Computed values

At the optB88-vdW level, tetragonal GaIr2Sr2Ge (P4mm, No. 99) (remark: without LO-TO splitting) shows a highest zone-center phonon of 214 cm-1.

According to DFT (PBEsol), orthorhombic Hf4N (Cmmm, No. 65) (lattice parameters set to Ti4N values) (remark: without LO-TO splitting) has a highest zone-center phonon of 733 cm-1.

According to DFT (PBEsol), hexagonal LuSH (P6_3/mmc, No. 194) (remark: without LO-TO splitting) has a highest zone-center phonon of 1291 cm-1.

At the rev-vdW-DF2 level, rhombohedral bismuth selenide bromide (R3m, No. 160) (remark: without LO-TO splitting) shows a highest zone-center phonon of 181 cm-1. When BiSeBr (Pnma) is measured, the highest zone-centre phonon is 180 cm⁻¹ (film, Raman).

At the DFT (r2SCAN) level, Ba2GaO3Cl (P4/nmm) (on the lattice of Ba2InO3Cl) (remark: without LO-TO splitting) shows a highest zone-center phonon of 635 cm-1.

At the DFT (PBEsol) level, orthorhombic ordered Cs0.5Rb0.5Te (Pmc2_1, No. 26) ((001) plane strained biaxially by +2%, remaining dimensions unchanged) (remark: without LO-TO splitting) shows a highest zone-center phonon of 157 cm-1.

At the GFN1-xTB (tight binding) level, trigonal Sn3Ge8Pb (P3m1, No. 156) (remark: without LO-TO splitting) shows a highest zone-center phonon of 238 cm-1.

At the DFT (PBEsol) level, tetragonal AlCu2Rh (I4/mmm, No. 139) (remark: without LO-TO splitting) shows a highest zone-center phonon of 296 cm-1.